First-principles data

compound; symmetry; method; remark; result; experimental value
ZnTe; F-43m; vdW-DF-cx; -; zone-centre transverse optical phonon frequency 179 cm⁻¹; zone-centre TO phonon 177 cm⁻¹ (300 K)
K3YF6; P2_1/c; r2SCAN+rVV10; -; "a 6.244 Å; lattice constant b 6.542 Å; length of lattice vector c 10.684 Å; lattice parameter β 124.03 deg"; a = 6.338, b = 6.543 Å (single crystal, single-crystal X-ray diffraction, on the paper's own axes)
KVO3; Pbcm; DFT-PBE; -; cell volume per atom 16.8 Å3/atom; volume 15.87 Å³/atom (diffraction)
wakefieldite-(Nd) (NdVO4); -; r2SCAN, harmonic; without LO-TO splitting; highest Γ-point phonon frequency 898 cm⁻¹; highest zone-centre phonon 871.1 cm⁻¹ (Raman)